Computed values

Formula	Symmetry	System	Theory	Remark	Result	measured
ordered FeSe$_{0.5}$Te$_{0.5}$	P$\bar{6}$m2	uniaxial strain ∥ [1$\bar{1}$00]: +1.5%	PBEsol	-	net magnetic moment μ 0.85 μB per atom	-
Ti$_2$ZrHfO$_8$	C222	-	SevenNet-0 (machine-learned potential)	-	formation energy -3.25 eV per atom	-
WTe2	-	sheet, +1.6% uniaxial strain in its plane, at right angles to a shortest lattice vector, other dimensions held	PW91	-	VBM depth below vacuum 4.80 eV	-
NbGaSn2O6	P4/mmm, No. 123	-	HSE06@PBE	-	calculated VBM–CBM gap 2.35 eV	-
Al$_2$YBO$_6$	R32	-	PBEsol	-	formation energy -2.72 eV per atom	-
In2GaAlO6	P-6m2	-0.5% biaxial strain in the (0001) plane	MACE-MPA-0 (machine-learned potential)	-	average volume per atom 11.6 Å3/atom	-
WCrO6	P4/mmm	-	PBE	-	lowest optical phonon frequency at Γ (imaginary shown as negative) -563.4 cm⁻¹	-
Ge$_4$SSe$_2$Te	Pm	ε$_{biax}$ = -0.5% in the (001) plane	HSE06@PBE	-	calculated lowest direct band-gap energy E$_{dir}$ 1.101 eV	-
PbZnCdGeO$_6$	R3	in the unit cell of CdZnSnGeO$_6$	PBE	doubtful	hole effective mass (harmonic mean over directions) 1.843 mₑ	-
LiScSTe	Pmm2	-1% biaxial strain in the (001) plane	PET-OMat-S (machine-learned potential)	-	lowest optical phonon frequency at Γ (imaginary shown as negative) 79.88 cm⁻¹	-
KGeVO$_4$	Pna2$_1$	-	r2SCAN	-	net magnetic moment μ 0.29 μB per atom	-
Sn$_4$Fe$_3$Ru	R3	-	PET-OMat-S (machine-learned potential)	-	bulk elastic modulus 82 GPa	-
CoFe$_3$B$_2$	Fmm2	ε$_{biax}$ = +1.6% in the (010) plane	r2SCAN	-	calculated VBM–CBM gap 0.00 eV	-
TaP	P$\bar{6}$m2	ε$_{biax}$ = +2.4% in the (0001) plane	r2SCAN	without LO-TO splitting	maximum zone-center phonon frequency (no LO-TO splitting) 358 cm⁻¹	unstrained TaP (I41md): highest zone-centre phonon = 411 cm⁻¹ (single crystal, Raman at room temperature)
Cu2AsBr	P3m1, No. 156	-	PET-OMat-S (machine-learned potential)	-	G$_{VRH}$ 10.01 GPa; E$_{VRH}$ 28.18 GPa; elastic tensor component C$_{11}$ 54.53 GPa; elastic tensor component C$_{12}$ 38.88 GPa; elastic tensor component C$_{13}$ 48.00 GPa; elastic tensor component C$_{33}$ 120.4 GPa	-
ordered PtGe$_{0.5}$Si$_{0.5}$	Pmma	ε$_{biax}$ = -1% in the (001) plane	PBEsol	-	half-trace of the in-plane stress tensor (compression negative) -2.917 GPa	-